- In3 Pt2 (space group P-3m1, #164): r2SCAN+rVV10 V/N 20 Å3/atom
- Al2GeTe (space group I-42d): HSE06 V/N 27 Å3/atom
- As1 Se1 Th1 (space group P4/nmm, #129): PBEsol V/N 23 Å3/atom
- Al3 Cu1 Gd1 (space group I4mm, #107): r²SCAN V/N 18 Å3/atom
- Cs1 S3 Sn1 (space group P-1, #2): r2SCAN+rVV10 V/N 30 Å3/atom
- Al2 O7 Zn4 (space group P6_3/mmc, #194): r²SCAN V/N 11 Å3/atom
- N-niobium pentoxide: r²SCAN V/N 14 Å3/atom [experiment: Nb2O5 (C2/c): volume 11.91 Å³/atom (diffraction)]
- keatite silica: r²SCAN V/N 14 Å3/atom [experiment: volume 13.34 Å³/atom (diffraction)]
- HfTi3 (space group P63/mmc): r²SCAN V/N 19 Å3/atom
- rubidium perchlorate (RbClO4) (space group Pnma, #62): r2SCAN+rVV10 V/N 16 Å3/atom [experiment: volume 16.82 Å³/atom (diffraction)]
- Ba3 Ga1 O5 (space group I4/mcm, #140): r²SCAN V/N 17 Å3/atom
- CdAlBiTe (space group R3m): r2SCAN+rVV10 V/N 34 Å3/atom